Calculated properties

compound  symmetry  case  functional  result  experiment
Ag₄Cu₃Al  I4/mmm, no. 139  lattice parameters set to Pt₄Cu₃Al values  DFT (PBEsol)  DOS within ~0.2 eV of EF 0.305 states/eV per atom; GH 39.87 GPa; Hill-averaged Young's modulus 111.8 GPa; single-crystal elastic constant C11 244.2 GPa; single-crystal elastic constant C12 144.6 GPa; single-crystal elastic constant C13 185.6 GPa  -
LuAu2  Cmmm  on the lattice of UAu2  HSE06 hybrid DFT  DOS within ~0.4 eV of EF 0.512 states/eV per atom  -
UWN4  P4/mmm  +0.5% biaxial strain in the (001) plane  WC  DOS within ~0.2 eV of EF 0.390 states/eV per atom  -
C₃H₅N₃O₈  Cmc2₁, no. 36  at 4 GPa  r²SCAN+D4  average volume per atom 8.6 Å^3/atom  C3H5N3O8 (Cmc21) at ambient pressure: volume = 10.48 Å³/atom (293 K, diffraction)
NbWFe₂Co₈  P4̄m2, no. 115  biaxial ε∥ = +2.25%, (100) plane  DFT (PBEsol)  unit-cell edge length c 13.29 Å; mass density 10.17 g/cc; mean nearest-neighbor separation 2.404 Å; distance from cobalt to the closest atom in its first coordination shell 2.222 Å; longest Co bond length in the first coordination shell 2.396 Å; lattice strain perpendicular to the (100) planes -1.774 %  -
YAuOS  Cmme, no. 67  +2% (001) biaxial strain, out-of-plane dimension fixed  HSE06 hybrid DFT  mean nearest-neighbor separation 2.329 Å; distance from yttrium to the closest atom in its first coordination shell 2.271 Å; longest Y bond length in the first coordination shell 2.271 Å  -
MoIrNi  P2₁/m, no. 11  biaxial ε∥ = -1.5%, (001) plane  DFT-LDA  DOS within ~0.2 eV of EF 0.742 states/eV per atom  -
ordered Ge₀.₈₇₅Si₀.₁₂₅  P4̄3m, no. 215  -  r2SCAN meta-GGA  lattice parameter a 5.642 Å; mass density 4.961 g/cc; mean nearest-neighbor separation 2.429 Å  -
Hf₂N₂Se  P6₃/mmc, no. 194  -  SCAN  calculated lowest direct band-gap energy E_dir 2.142 eV  -
VSnIrS6  Cm  -  rev-vdW-DF2  average volume per atom 19.4 Å^3/atom  -
Cu₂HgSiS₄  I4̄2m, no. 121  at 4 GPa  r²SCANh  calculated energy band gap 1.57 eV  -
Ga₂B₃NAs₄  R3m, no. 160  -  r2SCAN meta-GGA  E_form 0.22 eV/atom  -